Computed values

MgFeMnV (F-43m, cubic) by DFT (r2SCAN) (remark: doubtful) => V/N 14.9 Å^3/atom
Ag3PdLa4 (Pmm2, orthorhombic), biaxially strained by +1.5% in the (001) plane by hybrid DFT (HSE06) => V/N 28.8 Å^3/atom
Ga4CaO7 (C2/c, monoclinic) by DFT-PBEsol => V/N 13.6 Å^3/atom [experiment: volume 13.36 Å³/atom (diffraction)]
Ta2PbKO6 (Fm-3m, cubic), -2% uniaxial strain parallel to [110] by DFT-PBEsol => V/N 12.9 Å^3/atom
Hf2Ni2GaBi (P-4m2) by DFT-PBEsol => V/N 17.9 Å^3/atom
Nb3Co2NiSi3 (P3m1) by SevenNet-l3i5 (machine-learned potential) => V/N 15.3 Å^3/atom
Al5Ir2Ta (I4/mmm, tetragonal) by MS-PBEl => V/N 14.9 Å^3/atom
Al8PAs3Sb4 (C2, monoclinic) by DFT-PBEsol => V/N 25.5 Å^3/atom
TiH4 (C2/c, monoclinic), under 2 GPa by r2SCAN+rVV10 => V/N 6.4 Å^3/atom
Pt10Mn2AsP (I4/mmm, tetragonal), spin polarisation off by hybrid DFT (HSE06) => V/N 15.0 Å^3/atom
Pb2MgSn2S5 (R-3m) by DFT (r2SCAN) => V/N 24.1 Å^3/atom
GaScY2N4 (Cmmm, orthorhombic) by DFT-PBEsol => V/N 12.7 Å^3/atom
NiCaGe2 (Cmcm, orthorhombic) by r2SCAN+rVV10 => V/N 18.0 Å^3/atom
C46H44N6O2 (P-1) by rVV10 => V/N 9.1 Å^3/atom [experiment: volume 9.35 Å³/atom (100 K, diffraction)]
β-ZrSi (Cmcm), +2.25% uniaxial strain along [100] by DFT-PBEsol => V/N 17.4 Å^3/atom [experiment: unstrained ZrSi (Cmcm): volume 17.49 Å³/atom (diffraction)]
Zn3N2 (Fmmm, orthorhombic), -2.4% uniaxial strain parallel to [001] by PET-MAD-S 1.6 (machine-learned potential) => V/N 11.4 Å^3/atom
Al4CuPd3La2 (P-4m2, tetragonal) by DFT (r2SCAN) => V/N 19.5 Å^3/atom
AgCuRb4P2 (C2/m, monoclinic), C2/m atomic arrangement with 100% mixed pairs by DFT (r2SCAN) => V/N 30.3 Å^3/atom
PtSeO4 (Cmcm), at 2.5 GPa by DFT-PBEsol => V/N 11.4 Å^3/atom
B19 IrW by hybrid DFT (HSE06) => V/N 14.7 Å^3/atom [experiment: volume 14.78 Å³/atom (diffraction)]
C4Si (R3m, rhombohedral), +2.4% uniaxial strain parallel to [0001] by DFT (r2SCAN) => V/N 7.7 Å^3/atom
In5AgNi3 (I-4m2, tetragonal) by PET-OMat-S (machine-learned potential) => V/N 19.7 Å^3/atom
CSe (Pnma, orthorhombic), under 0.5 GPa by HSE06+D3 => V/N 29.0 Å^3/atom
Pt4Zr3Ti (Pmmm, orthorhombic) by DFT (r2SCAN) => V/N 18.1 Å^3/atom
CdKRbO2 (I4mm, tetragonal), biaxially strained by -3% in the (001) plane by mBEEF => V/N 23.0 Å^3/atom
AlPt2 (Pmma, orthorhombic) by MACE-MPA-0 (machine-learned potential) => V/N 14.9 Å^3/atom
TaBi2NaO6 (R3, rhombohedral), R3 atomic arrangement with 100% mixed pairs by MACE-MPA-0 (machine-learned potential) => V/N 15.0 Å^3/atom
Au2MgSiSe4 (I-42m, tetragonal) by PET-OMat-S (machine-learned potential) => V/N 25.5 Å^3/atom
ilmenite-type SnZnO3 (R-3, rhombohedral), -3% uniaxial strain parallel to [0001] by hybrid DFT (HSE06) => V/N 11.3 Å^3/atom
La3SnO2 (I4/mmm) by MACE-MPA-0 (machine-learned potential) => V/N 23.6 Å^3/atom
PrRbTe2 (R-3m, rhombohedral) by DFT-PBEsol => V/N 38.1 Å^3/atom
gamma-Nb4N3 (I4/mmm, tetragonal), +1.5% uniaxial strain parallel to [110] by DFT (r2SCAN) => V/N 12.0 Å^3/atom